DFT results

crystal	symmetry	system	functional	remark	result	measured
Ba2WTeO8	I-4	-	HSE06@PBE	-	theoretical bandgap 4.85 eV	-
InGaSb2	P3m1	-	GGA-PBEsol	-	incompressibility 47 GPa	-
ReHfSi	P-62m, No. 189	(10-10) facet, t_film = 12.0 Å	r²SCAN	-	E_surf 3.01 J/m^2	-
In4SbAsP2	P-42m	-	GGA-PBE	-	formation energy -0.17 eV per atom	-
NiCo2Fe3	P4/mmm, No. 123	-	GGA-PBE	-	magnetic moment 2.08 μB/atom	-
Bh PtCo	-	(11-20) facet, t_film = 9.4 Å	GGA-PBE	-	WF 4.51 eV	-
SnTiMg2O6	R3, No. 146	-	GGA-PBEsol	-	hole effective mass mh* harmonically averaged over directions 1.575 m_e	-
ordered Sc0.25Al0.75N	Cm, No. 8	hafnium-on-scandium substitution (site 2 of 2), 1 out of 4	HSE	-	theoretical maximum bandgap in the neighbourhood of the Fermi energy 3.558 eV; theoretical occupied-unoccupied gap 0.697 eV; total spin magnetic moment of the cell 0.999 Bohr magnetons; largest on-site spin moment 0.203 Bohr magnetons	-
BaCu2Se2	I4/mmm	neutral Se vacancy, 25-atom cell, from the pure elements	PET-MAD-S 1.6+D3(BJ) (machine-learned potential)	-	E_f 3.19 eV	-
WTaSe4	P-6m2, No. 187	neutral missing tungsten atom, pure-element reservoirs, 24-atom supercell	rev-vdW-DF2	-	E_f 4.49 eV	-
Hg3STe2	P3m1, No. 156	cadmium-on-mercury substitution (next to 4 Te), 1 out of 12	r2SCAN0	-	theoretical maximum bandgap in the neighbourhood of the Fermi energy 0.649 eV; theoretical occupied-unoccupied gap 0.649 eV	-
AlCuAg2	P3m1, No. 156	-	GGA-PBEsol	-	DOS near EF (about ±0.2 eV) 0.202 states/eV per atom; GH 43.46 GPa; isotropic Young's modulus in the Voigt–Reuss–Hill (VRH) scheme 116.5 GPa; C11 180.7 GPa; C12 95.49 GPa; C13 84.35 GPa	-
H2CdO2	P-3m1, No. 164	2D slab, 3 monolayers	PBE+D3(BJ)	-	CBM effective mass 0.31 m_e	-
ordered Sb2Se1.5Te1.5	P-1, No. 2	neutral missing tellurium atom (6-fold site), pure-element reservoirs, 30-atom supercell	PBEsol+D3(BJ)	doubtful: it includes the strain energy of another functional's geometry	E_f 1.89 eV	-
TiO2	Pnma, No. 62	(001) facet, t_film = 9.0 Å	GGA-PBE	-	ionization energy 6.59 eV	TiO2 (P42/mnm): ionisation energy 7.57 eV (single crystal, (001) face, UPS work function plus XPS valence-band edge)
MoWTe4	-	sheet	rSCAN	-	WF 4.62 eV	-
Ga3InMg2O8	R-3m, No. 166	neutral missing oxygen atom (next to 2 Ga, 1 In and 1 Mg), pure-element reservoirs, 28-atom supercell	DFT-LDA	doubtful: it includes the strain energy of another functional's geometry	E_f 5.35 eV	-
ordered Sn0.5Ge0.5O2	Cmmm, No. 65	(010) facet, t_film = 13.1 Å	HSE06@PBE	-	ionization energy 8.80 eV	-
Ta2O5	Cmmm	-	r2SCAN+rVV10	-	theoretical maximum bandgap in the neighbourhood of the Fermi energy 2.582 eV; theoretical occupied-unoccupied gap 2.582 eV	Ta2O5 (phase not stated): band gap 3.9 eV
α-CdSO4	-	(100) facet, t_film = 9.8 Å	r2SCANh+D4	-	theoretical direct gap Eg,dir 4.995 eV	-
SrHg	Pm-3m	-	r²SCAN	-	DOS near EF (about ±0.4 eV) 0.651 states/eV per atom	-
AlInO3	R32, No. 155	-	GGA-PBEsol	-	CBM effective mass 0.25 m_e	-
RuCoAl2	P4/mmm	(110) surface, 6.2 Å film	GGA-PBEsol	-	E_surf 2.49 J/m^2	-
Ru2ThGe2	I4/mmm, No. 139	(100) facet, t_film = 4.2 Å	CHGNet 0.3.0 (machine-learned potential)	-	E_surf 0.89 J/m^2	-
Al2GaN3	Cm, No. 8	neutral missing gallium atom (site 2 of 2), 36-atom supercell	mBJ	-	total spin magnetic moment of the cell 3 Bohr magnetons; largest on-site spin moment 0.516 Bohr magnetons	-
Cu3AgO2	R-3m	-	r²SCAN	-	hole effective mass mh* harmonically averaged over directions 0.556 m_e; GH 9.39 GPa; isotropic Young's modulus in the Voigt–Reuss–Hill (VRH) scheme 27.15 GPa; largest normal-mode wavenumber at the simulation cell's Brillouin-zone center 638.7 cm-1; isotropic Poisson ratio (VRH) 0.447; longitudinal acoustic velocity (polycrystalline average) 3.870 km s⁻¹	-
ReW	-	(010)-cut slab, ~9 Å slab cut parallel to the {110} planes of the cubic parent structure	rSCAN	-	DOS near EF (about ±0.2 eV) 1.003 states/eV per atom	-
ordered Sb2S1.5Te1.5	-	neutral sulfur-on-tellurium antisite (site 1 of 3) in a sheet, 20-atom supercell	GGA-PBE	doubtful	ionization energy 5.10 eV	-
Rh2O3(II)-type Al2O3	-	(010) facet, t_film = 9.6 Å	PBE+D3(BJ)	-	theoretical bandgap 2.56 eV	bulk Al2O3 (hR10, R-3c): band gap 8.7 eV (ceramic, >99% purity)
MgS	P63mc	(10-10) surface, 3.5 Å film	GGA-PBEsol	-	theoretical bandgap 1.12 eV	-
KAgIn2Se4	I-4	-	r²SCAN	-	CBM effective mass 0.15 m_e	-
hexagonal close-packed Mn	-	(0001) facet, t_film = 4.0 Å	DFT-LDA	doubtful	E_surf 3.44 J/m^2	-